DFT (PBE) predicts that Ge2Bi2Te5 [Cm, No. 8] (ε_biax = +1% in the (100) plane) has a conduction-band effective mass of 0.17 mₑ.
DFT (PBEsol) gives Li2GeCrS6 [R3, No. 146] (fixed Li2GeMoS6 cell) (remark: doubtful) a DOS within ~0.2 eV of E_F of 0.191 states/eV per atom.
DFT (PBE) predicts that SiTiN2 [R-3m] has a volume per atom of 8.7 Å^3/atom.
Tersoff (force field) gives GeSi11 [Pmm2, No. 25] (+3% axial strain in the [010] direction) an energy relative to the unstrained structure of 7.884 meV/atom and a uniaxial tensile stress (negative in compression) of 4.185 GPa.
DFT (PBEsol) predicts that HfGeSi2O8 [P3m1] has a volume per atom of 20.7 Å^3/atom.
DFT (PBEsol) predicts that ordered Cd0.5Hg0.5Te [P-4m2, No. 115] (+2% axial strain in the [100] direction) (remark: without LO-TO splitting) has an ω_max(Γ) of 147 cm^-1.
PBE+D3(BJ) gives GaBNP [P-6m2, No. 187] (+0.8% axial strain in the [11-20] direction) a mean strain normal to the load axis of -0.156 %.
DFT (PBEsol) predicts that ordered Ga0.4Al0.6P0.8As0.2 [R3m, No. 160] has a direction-averaged hole mass m_h (harmonic mean) of 0.305 mₑ, a shear modulus (VRH average) of 46.73 GPa, a modulus of elasticity (Hill average) of 118.0 GPa, an elastic constant C11 of 153.8 GPa and an elastic constant C12 of 51.72 GPa.
HSE06@PBE predicts that BC2P [P222_1, No. 17] has a computed smallest valence-to-conduction band gap at the same k-point of 1.634 eV.
r2SCAN meta-GGA gives YAl2Ge2 [P-3m1] a DOS within ~0.2 eV of E_F of 0.286 states/eV per atom.
WC predicts that B1 cesium fluoride has a conduction-band effective mass of 0.41 mₑ.
SCAN gives RbNi4In6 [P-6m2] (remark: doubtful: it includes the strain energy of another functional's geometry) a formation energy from the elements of -0.07 eV/atom.
DFT (PBEsol) predicts that Ag2CuAl [Pmm2] (remark: without LO-TO splitting) has an ω_max(Γ) of 272 cm^-1.
DFT-LDA predicts that Ti4TaNb2Al9 [Pmmm, No. 47] (ε_biax = +1% in the (010) plane) has a volume per atom of 15.8 Å^3/atom.
GW (G0W0@PBE) predicts that antifluorite K2Se [Fm-3m] has a computed smallest valence-to-conduction band gap at the same k-point of 3.957 eV.
DFT (PBEsol) predicts that ordered W0.5Mo0.5 [Cmmm, No. 65] ([001] axis strained by +1.5%, remaining dimensions unchanged) has a lowest zone-center optical phonon frequency (negative if imaginary) of 135.9 cm^-1.
optB88-vdW predicts that Zr3Sn3N8 [Imm2, No. 44] (remark: doubtful: it includes the strain energy of another functional's geometry) has a formation energy from the elements of -0.70 eV/atom.
PET-OMAD-S (machine-learned potential) predicts that Mg2PbSe2S [Cmc2_1, No. 36] has a lowest zone-center optical phonon frequency (negative if imaginary) of 34.85 cm^-1.
HSE06@PBE predicts that chalcopyrite magnesium silicon nitride (+2% axial strain in the [110] direction) has a computed smallest valence-to-conduction band gap at the same k-point of 4.961 eV. Experiment gives MgSiN2 (Pna21) a smallest direct gap of 6.35 eV (film, optical transmittance).
non-SCC DFTB+LJ (tight binding) gives a two-dimensional crystal of MoS2 (molybdenum disulfide) (+2.4% in-plane biaxial strain) an energy relative to the unstrained structure of 23.59 meV/atom and a mean in-plane stress (σ_xx + σ_yy)/2 (negative in compression) of 4.901 N/m.
PET-MAD-S 1.6 (machine-learned potential) gives Li3Mg2Bi2 [C2/m] a volume per atom of 23.5 Å^3/atom.
PET-OMat-S (machine-learned potential) gives Ga3As2N5 [I-4m2, No. 119] a volume per atom of 13.4 Å^3/atom.
DFT (PBE) gives ordered Ge0.7Si0.3 [R3m, No. 160] (ε_biax = -0.8% in the (10-10) plane) a computed smallest valence-to-conduction band gap at the same k-point of 0.401 eV.
DFT-LDA gives ScBSb2 [Amm2] a DOS within ~0.4 eV of E_F of 0.505 states/eV per atom.